Computed values

We ran PET-OMat-S (machine-learned potential) on anatase-type zirconia (under an applied pressure of 12 GPa) and found that its volume is 13.7 Å³ per atom. In experiments on ZrO2 (P21/c) at ambient pressure, the volume is 11.72 Å³/atom (diffraction).